Computed values

| crystal | symmetry | case | theory | volume [Å^3/atom] | experimental value |
|---|---|---|---|---|---|
| TaWS2Se2 | P3m1 | - | rVV10 | 21 | - |
| BaSnF6 | Fm-3m | - | LDA | 22 | - |
| YCoAl2 | Cmcm | - | r2SCAN | 18 | - |
| Mg4TeSe3 | P63mc | - | MS2 | 28 | - |
| HfAu3 | I4/mmm | - | PBEsol | 18 | - |
| Pb3Nb2O8 | R-3m | - | r2SCAN+rVV10 | 16 | - |
| zinc-blende MgTe | - | - | PET-OMat-S (machine-learned potential) | 35 | MgTe (P63mc): volume 33.00 Å³/atom (diffraction) |
| Cu2ZrP2 | P-3m1 | +4.5% uniaxial deformation along [0001] | PBEsol | 15 | - |